Calculated properties

1. TcTl2F6 in P-3m1: r²SCAN+rVV10 volume per atom 15.9 Å³/atom
2. Ni2ScB2C in I4/mmm: DFT (r2SCAN) volume per atom 10.0 Å³/atom
3. CsBH4S4 in I-4: DFT (r2SCAN) volume per atom 19.3 Å³/atom
4. Os2AgNaO6 in P2/c: DFT (r2SCAN) volume per atom 11.1 Å³/atom
5. PbIF in P4/nmm: optB86b-vdW volume per atom 26.5 Å³/atom; vs measured: volume 26.33 Å³/atom (293 K, diffraction)
6. Sc2AgAsTe2 in P-3m1: DFT (r2SCAN) volume per atom 24.5 Å³/atom
7. ordered RuBr2.5Cl6.5 in P1: r²SCAN+rVV10 volume per atom 31.7 Å³/atom
8. TlAuNa2 in P63/mmc: DFT (r2SCAN) volume per atom 24.6 Å³/atom
9. RbCa2InBr6 in Amm2: r²SCAN+rVV10 volume per atom 32.3 Å³/atom
10. NbMnI4Cl2 in C2: r²SCAN+U+rVV10 volume per atom 33.5 Å³/atom
11. Ga2CaO4 in P21/m: r²SCAN+rVV10 volume per atom 11.6 Å³/atom; vs measured: Ga2CaO4 (P21/c): volume 13.29 Å³/atom (diffraction)
12. ordered Cs0.6Rb0.4Br0.4Cl0.6 in I4/mmm: r²SCAN+rVV10 volume per atom 34.1 Å³/atom